When HfMnCoGe in F-43m is calculated with HSE06, the computed electronic band gap is 1.16 eV. When trigonal caesium bismuth bromide is calculated with r2SCAN, the computed electronic band gap is 2.88 eV. When Cs3Bi2Br9 (P-3m1) is measured, the optical gap is 2.84 eV (at the exciton peak, at room temperature, by spectroscopic ellipsometry, on a single crystal).